Computed values

formula & symmetry & case & functional & remark & V/N [Å³ per atom] & experiment \\
\hline
monoclinic MnZnS2 & Cm & +1% (010) biaxial strain & PET-OMat-S (machine-learned potential) & - & 21.4 & - \\
hexagonal LiAl7 & P-6m2 & - & LDA & - & 15.8 & - \\
tetragonal Cs2RbF3 & I4/mmm & -1.2% (110) biaxial strain & PBE & - & 26.7 & - \\
wurtzite GaAs & P63mc & +1.2% biaxial strain in the (0001) plane & PBE & - & 24.2 & unstrained GaAs (F-43m): volume 22.59 Å³/atom (diffraction) \\
h-ScN & P63/mmc & started as wurtzite & PBEsol & - & 13.1 & ScN (Fm-3m): volume 10.94 Å³/atom (diffraction) \\
orthorhombic AsTaO4 & Cmmm & - & MACE-MPA-0 (machine-learned potential) & - & 12.5 & - \\
tetragonal MnCo6Pt & P4/mmm & -1% [110] uniaxial strain & PBEsol & doubtful & 10.9 & - \\
Zn5SeTe4 & C2/m & - & PET-OMAD-S (machine-learned potential) & - & 21.9 & - \\
Ge2N2O & C2/m & - & MACE-MPA-0 (machine-learned potential) & - & 10.7 & Ge2N2O (Cmc21): volume 13.68 Å³/atom (diffraction) \\
monoclinic GeSiCSn & Cm & -0.75% (100) biaxial strain & PET-OMat-S (machine-learned potential) & - & 19.2 & - \\
Rb4MnNi3F12 & R-3m & - & PBE+U & - & 15.6 & - \\
MnCo2O4 & I41/amd & - & PET-OMat-S (machine-learned potential) & - & 10.1 & - \\
orthorhombic NaLi2F3 & Immm & P = 4.5 GPa & PET-OMat-S (machine-learned potential) & - & 9.4 & - \\
tetragonal SnNb2CGe2 & I-4m2 & - & PET-OMAD-S (machine-learned potential) & - & 19.9 & - \\
Mo6SnS8 Chevrel phase & - & +0.8% (10-10) biaxial strain & SevenNet-0 (machine-learned potential) & - & 19.1 & unstrained Mo6SnS8 (R-3): volume 18.39 Å³/atom (diffraction) \\
zincblende GaP & F-43m & - & LDA & - & 19.6 & volume 20.24 Å³/atom (diffraction) \\
w-BN & P63mc & -1.2% [1-100] uniaxial strain & LDA & - & 5.7 & unstrained BN (F-43m): volume 5.91 Å³/atom (diffraction) \\
Fe3Co & R-3m & - & PET-OMat-S (machine-learned potential) & - & 10.7 & - \\
orthorhombic NbTiO4 & Cmmm & - & PBE & - & 11.3 & - \\
SnGeO4 & Cmmm & at 7.5 GPa & rev-vdW-DF2 & - & 10.8 & - \\
tetragonal Ca2ZrHfO6 & P4mm & - & MACE-MPA-0 (machine-learned potential) & - & 14.5 & - \\
orthorhombic ZrO2 & Pbcn & - & r2SCAN & - & 12.5 & ZrO2 (P21/c): volume 11.73 Å³/atom (298 K, diffraction) \\
monoclinic ordered Hg0.5Cd0.5S & Cm & - & PET-OMAD-S (machine-learned potential) & - & 25.0 & - \\
tetragonal Ta5Si3 & - & -0.8% (001) biaxial strain & r2SCAN & - & 15.7 & unstrained Ta5Si3 (I4/mcm): volume 15.76 Å³/atom (diffraction) \\